crystal & symmetry & case & method & remark & result & measured \\
\hline
tetragonal Sr$_{2}$Sc$_{2}$O$_{5}$ & P4/mmm, no. 123 & -1.5% biaxial strain in the (100) plane & DFT (PBEsol) & - & volume 14.0 Å³ per atom & - \\
orthorhombic OF$_{2}$ & Pnma, no. 62 & at 4 GPa & r2SCAN+D3(BJ) & doubtful: the pseudopotential, basis or grid may have caused an error & change in volume -16.99 % & - \\
hexagonal Mn$_{2}$Ge & P$\bar{6}$2m, no. 189 & - & MACE-MPA-0 (machine-learned potential) & doubtful: it relaxed to a cell whose proportions differ from the given one's by over 8% & shear modulus (Hill average) 50.16 GPa; Young's modulus (Hill average) 128.8 GPa; elastic constant C11 214.7 GPa; elastic constant C12 79.69 GPa; elastic constant C13 91.05 GPa; elastic constant C33 84.06 GPa & - \\
Mg2Pd & Fm-3m & - & r2SCAN meta-GGA & - & elastic constant C44 16.90 GPa; Poisson's ratio (Hill average) 0.349; longitudinal speed of sound in a polycrystal 4.631 km/s; transverse speed of sound in a polycrystal 2.228 km/s; elastic Debye temperature 272.7 K & - \\
FePdPtAu5 & Pmm2 & - & DFT (PBEsol) & not the ground state & bulk modulus 188 GPa & - \\
K2NiF4-type Ca$_{2}$GeO$_{4}$ & - & -1.5% biaxial strain in the (001) plane & DFT-LDA & - & volume 11.2 Å³ per atom & unstrained Ca2GeO4 (Pnma): volume 14.46 Å³/atom (295 K, diffraction) \\
trigonal Cs$_{6}$OSe$_{2}$ & P$\bar{3}$m1, no. 164 & at 0.5 GPa & DFT (PBEsol) & - & median energy of the optical transitions 5.139 eV & - \\
elpasolite Cs$_{2}$NaYBr$_{6}$ & - & +1.6% biaxial strain in the (001) plane, other dimensions held & DFT (PBEsol) & - & mean electron effective mass 1.29 electron masses & - \\
Zr2RuGe2 & P4/mbm & +1% uniaxial strain along [110] & DFT (PBEsol) & - & volume 17.2 Å³ per atom & - \\
tetragonal Ni$_{2}$Ag$_{3}$ & I4/mmm, no. 139 & - & EAM (force field) & - & shear modulus (Hill average) 34.04 GPa; Young's modulus (Hill average) 92.41 GPa; Poisson's ratio (Hill average) 0.357; longitudinal speed of sound in a polycrystal 3.962 km/s; transverse speed of sound in a polycrystal 1.867 km/s; elastic Debye temperature 253.7 K & - \\
rhombohedral Ni$_{2}$Te$_{3}$ & R$\bar{3}$m, no. 166 & at 4.5 GPa & r2SCAN+rVV10 & - & density of states within about 0.2 eV of the Fermi level 0.506 states/eV per atom & - \\
tetragonal Ba$_{2}$RuZnN & P4/mmm, no. 123 & - & DFT-LDA & doubtful: it includes the strain energy of another functional's geometry & formation energy -0.35 eV per atom & - \\
trigonal Mo$_{3}$Co$_{2}$NiSi$_{3}$ & P3m1, no. 156 & +2% uniaxial strain along [1-100] & HISS & - & calculated band gap 0.00 eV & - \\
rhombohedral Cu$_{7}$S$_{5}$SeTe & R3m, no. 160 & at 9 GPa & r2SCAN meta-GGA & - & change in volume -8.722 % & - \\
triclinic C$_{6}$H$_{7}$FO$_{3}$ & P1, no. 1 & at 2 GPa & DD-r2SCANH & - & calculated smallest direct gap 9.284 eV & - \\
Al2B4SbPAs4 & Cm & - & r2SCAN+rVV10 & - & volume 16.8 Å³ per atom & - \\
rhombohedral Y$_{2}$ScNi$_{9}$ & R$\bar{3}$m, no. 166 & at 3 GPa & PBEsol+DMFT & - & largest lasting moment of a d shell in the paramagnet 0.124 μB; largest instantaneous moment of a d shell 1.016 μB; mass enhancement of the quasiparticles 1.522 & - \\
orthorhombic MoWAl$_{2}$Co$_{4}$ & Amm2, no. 38 & - & DFT (PBEsol) & - & density of states within about 0.2 eV of the Fermi level 0.797 states/eV per atom; spin polarisation near the Fermi level -0.62 %; largest spin moment on one atom 0.307 μB & - \\
tetragonal Mo$_{2}$N & - & - & DFT (PBEsol) & - & reflectance at 589 nm 57.55 %; refractive index at 589 nm 4.453; refractive index at 193 nm 1.430 & - \\
monoclinic C$_{3}$H$_{8}$ClNO$_{4}$ & P2$_{1}$/c, no. 14 & at 2 GPa & HSE06+D3 & - & volume 8.3 Å³ per atom & C3H8ClNO4 (P21/c) at ambient pressure: volume 9.71 Å³/atom (293 K, diffraction) \\
Sc2Se2Te & Immm & - & PET-OMat-S (machine-learned potential) & without LO-TO splitting & highest zone-center phonon frequency 244 cm⁻¹ & - \\
trigonal Ga$_{4}$Al$_{2}$As$_{3}$Sb$_{3}$ & P3m1, no. 156 & +3% biaxial strain in the (0001) plane, other dimensions held & HSE06 hybrid DFT & - & calculated smallest direct gap 0.151 eV & - \\
CsCl-type VRu & - & - & RPA@PBEsol & doubtful: it includes the strain energy of another functional's geometry & formation energy -0.27 eV per atom & - \\
orthorhombic AgSbS & Pnma, no. 62 & - & DFT (PBEsol) & - & shear modulus (Hill average) 12.38 GPa; Young's modulus (Hill average) 34.34 GPa; Poisson's ratio (Hill average) 0.387; longitudinal speed of sound in a polycrystal 3.474 km/s; transverse speed of sound in a polycrystal 1.493 km/s; elastic Debye temperature 169.4 K & - \\